Compound & Space group & System & experimental value & Functional & Remark & Result \\
\hline
triclinic VP$_2$O$_7$ & P1, No. 1 & - & - & r2SCAN+rVV10 & doubtful & computed maximum gap around the Fermi energy 2.201 eV \\
monoclinic SrPSe$_3$ & P2$_1$/c, No. 14 & S on the Se site (site 2 of 3), 1 of 24 replaced & - & hybrid DFT (HSE06) & - & computed maximum gap around the Fermi energy 3.241 eV; computed energy of the lowest unoccupied state relative to the highest occupied state 3.241 eV \\
Zn12In & I4/mmm & Ga substituting for Zn (site 3 of 3), 4.17% Ga & - & MVS & - & mean density of states in a window of roughly ±0.4 eV centred on E$_F$ 0.288 states/eV per atom \\
Cu3Nb2O8 & P-1 & - & ordered moment 0.69 μB (triclinic, polar helicoidal magnetic phase, powder, for Cu, 1.6 K) & DFT (PBEsol) & not the ground state; doubtful: the moment doesn't fit the electron count, so bands are partly filled on this k-mesh & mean density of states in a window of roughly ±0.4 eV centred on E$_F$ 0.295 states/eV per atom; spin polarization P close to the Fermi level -8.53 %; maximum local spin moment 0.541 Bohr magnetons \\
monoclinic PtSn$_2$S$_4$Se$_2$ & Cm, No. 8 & sheet, 1 layer thick & - & r2SCAN+D3(BJ) & - & conduction-band effective mass 0.79 m_e \\
cubic Ir$_2$MnHf & Fm-3m, No. 225 & (110) surface plane, 6.7 Å thick & - & v2-sregTM & - & magnetic moment 1.1 Bohr magnetons per atom \\
Y2TaNbSi2 & P-4m2 & neutral Ta interstitial, 24-atom cell & - & DFT (r2SCAN) & - & maximum host-atom displacement Δr$_{max}$ 1.893 Å \\
tetragonal U$_2$Sb$_2$BiAs & P-4m2, No. 115 & - & - & PBEsol+SOC & - & mean density of states in a window of roughly ±0.4 eV centred on E$_F$ 1.662 states/eV per atom; maximum local spin moment 1.314 Bohr magnetons; maximum on-site orbital magnetic moment (absolute value) 2.383 Bohr magnetons \\